rhombohedral barium tin oxide [R-3, #148], at a pressure of 5 GPa | PET-OMat-S (machine-learned potential) | volume 16 Å³ per atom; vs lab value: BaSnO3 (Pm-3m) at ambient pressure: volume = 13.87 Å³/atom (diffraction)